According to RPA@PBEsol, tetragonal MnGa2 (space group P4/mmm) (remark: doubtful: it includes the strain energy of another functional's geometry) has an energy of formation of -0.20 eV/atom.

According to r2SCAN, PbGe3O8 (space group C2/m) (+1.6% uniaxial strain along [010]) has a volume of 10.4 Å³/atom.

At the OFR2 level, tetragonal V2B (space group I4/mcm) (under an applied pressure of 20 GPa) shows a density of states within about 0.2 eV of the Fermi level of 0.550 states/eV per atom.

In the lab, GeTe (distorted rock salt, R3m) at ambient pressure shows a band gap of 0.6 eV. At the LAK level, γ-GeTe (under an applied pressure of 1 GPa) (remark: doubtful: the cell's symmetry or starting geometry may have kept it from a lower structure) shows a calculated band gap of 0.00 eV.

At the HSE06+D3(BJ) level, monoclinic C2H6Hg2O6S2 (space group C2/c) shows a calculated smallest direct gap of 4.332 eV and a hole mass (harmonic mean over directions) of 1.060 m_e.

According to v2-sregTM, monoclinic Sc4SeS4 (space group C2/m) has a density of states within about 0.2 eV of the Fermi level of 0.458 states/eV per atom.

At the HSE06 level, tetragonal MgCoGe (space group P4/nmm) shows an elastic constant C33 of 167.0 GPa, an elastic constant C44 of 24.22 GPa, a Poisson's ratio (Hill average) of 0.297, a longitudinal speed of sound in a polycrystal of 5.379 km/s, a transverse speed of sound in a polycrystal of 2.888 km/s and an elastic Debye temperature of 388.0 K.

According to MACE-MPA-0 (machine-learned potential), orthorhombic Mo2Co3Si4 (space group Imm2) ((001) biaxial strain, ε = +2.4%) has an energy relative to the unstrained cell of 13.17 meV/atom and a mean in-plane stress, positive in tension of 6.232 GPa.

At the MACE-MPA-0 (machine-learned potential) level, rhombohedral Pb2BiI (space group R-3m) (remark: without LO-TO splitting) shows a top optical phonon of 76 cm-1.

According to HSE06, tetragonal NbPt5Cu2 (space group I4/mmm) (remark: doubtful: it includes the strain energy of another functional's geometry) has an energy of formation of -0.52 eV/atom.

According to PBEsol, rhombohedral PbBi3Fe3TiO12 (space group R3) has a net moment of 0.55 μB/atom.

At the optPBE-vdW level, hexagonal La12CoAuIn4 (space group P-62m) shows an energy of formation of -0.38 eV/atom.

According to DD-RSH-CAM, rhombohedral UO2Cl2 (space group R-3m) has a calculated smallest direct gap of 5.835 eV.

According to TASK, monoclinic Na2Li2IrO4 (space group C2/m) has a net moment of 0.11 μB/atom.

According to PBEsol+DMFT, tetragonal Ta2VW3 (space group P4/mmm) has a calculated band gap of 0.00 eV.

At the r2SCAN+rVV10 level, Hf2TaWS8 (space group P3m1) shows an energy of formation of -1.37 eV/atom.

According to PET-OMAD-S (machine-learned potential), monoclinic W2Co2NiRh (space group C2) has a volume of 12.5 Å³/atom.

According to PBEsol, rhombohedral HfZn3Ga3 (space group R-3m) ((0001) biaxial strain, ε = -1.5%) has a calculated band gap of 0.00 eV.

At the PBEsol+DMFT level, orthorhombic La4RhLi3 (space group Pmm2) shows a largest lasting moment of a d shell in the paramagnet of 0.023 μB, a largest instantaneous moment of a d shell of 1.189 μB and a mass enhancement of the quasiparticles of 1.006.

At the SOGGA11 level, orthorhombic Ta3HgN (space group Cmcm) (constrained to the Ta3ZnN lattice) shows a density of states within about 0.2 eV of the Fermi level of 0.421 states/eV per atom.

According to r2SCAN+rVV10, rhombohedral SiSb (space group R3m) has a calculated smallest direct gap of 1.260 eV.

According to MACE-MPA-0 (machine-learned potential), Hf2TiRu (space group P4/mmm) has a shear modulus (Hill average) of 53.43 GPa, a Young's modulus (Hill average) of 142.6 GPa, an elastic constant C11 of 232.1 GPa, an elastic constant C12 of 84.60 GPa, an elastic constant C13 of 106.6 GPa and an elastic constant C33 of 228.7 GPa.

According to PET-OMat-S (machine-learned potential), monoclinic Ga3Te4 (space group C2/m) has a lowest optical phonon at the zone centre (negative if imaginary) of 30.74 cm⁻¹.

At the vdW-DF2 level, rhombohedral CdGaBiSe (space group R3m) shows a volume of 34.7 Å³/atom.

At the HLE17 level, orthorhombic Y3GaO6 (space group Cmc21) (remark: doubtful) shows a hole mass (harmonic mean over directions) of 2.167 m_e.

At the HSE06+BSE level, tetragonal Na4UO5 (space group I4/m) (remark: doubtful) shows a binding energy of the lowest direct exciton of 2.206 eV and an energy of the lowest bright exciton of 3.117 eV.

At the rSCAN level, tetragonal Rb2TiClBr5 (space group I4mm) (remark: doubtful) shows a mean electron mass of 2.23 m_e.

At the HSE06 level, tetragonal InAg6Al (space group P4/mmm) shows a density of states within about 0.2 eV of the Fermi level of 0.218 states/eV per atom.

According to MS-B86bl, orthorhombic Cu5Ni3 (space group Cmmm) (remark: doubtful: it includes the strain energy of another functional's geometry) has an energy of formation of 0.05 eV/atom.

At the PBEsol level, monoclinic La2Si2O7 (space group C2/m) (remark: doubtful) shows a hole mass (harmonic mean over directions) of 1.259 m_e.

According to M06-HF, orthorhombic NiSiS (space group Pca21) has a calculated smallest direct gap of 5.911 eV.

At the LAK level, orthorhombic TiPd3 (space group Pmmn) (remark: doubtful: the average over energy may be far from the value at the Fermi level itself, and can even change the other way) shows a density of states within about 0.2 eV of the Fermi level of 0.492 states/eV per atom.